DFT results

Formula	Space group	Case	Functional	Remark	Result	expt.
YPb2TaO6	Amm2	uniaxial strain ε = +4.5% along [010]	PBE	without LO-TO splitting	top zone-centre optical mode 781 1/cm	-
YAlB2N4	Pm	-	PBE	-	mean distance between the yttrium site and the 4 closest atoms 2.257 Å	-
AuCu3-type ScGa3	-	lattice parameters set to ScAl3 values	PBEsol	-	density of states within about 0.2 eV of the Fermi energy 0.414 states/eV per atom; average electron speed at the Fermi level 6.906 10⁵ m/s	-
InGa3O6	R-3	ordered R-3 structure with 12% unlike-atom pairs	PBEsol	-	heat of formation -1.9 eV atom⁻¹	-
LiFe2CuO6	R32	-	PBE	not the ground state	mean atomic volume 9 Å3/atom	-
2H-silicon carbide	P6_3mc	-	PBE	-	low-frequency dielectric constant 11	SiC (phase not stated, 6-layer polytype): static permittivity = 9.7 (given for both 3C and 6H polytypes)
Li2Mn3GaO8	R-3m	+2.25% shear strain between [11-20] and [0001]	r2SCAN	-	net spin moment 0.6 μB per atom	-
AlN (aluminum nitride)	Fm-3m	-	PBEsol	-	bulk modulus K 264 GPa	bulk modulus = 295 GPa (powder, diamond anvil cell equation of state)